First-principles data

technetium silicide TcSi [P2_13] by PBEsol => cell volume per atom 13.2 Å^3/atom
hcp elemental cadmium by LDA => cell volume per atom 19.5 Å^3/atom; vs measured: volume 21.59 Å³/atom (diffraction)
ordered Si0.5Sn0.5 [P6_3mc] by PBEsol => cell volume per atom 26.9 Å^3/atom
NbMo2CN2 [P-6m2] by PET-OMat-S (machine-learned potential) => cell volume per atom 10.5 Å^3/atom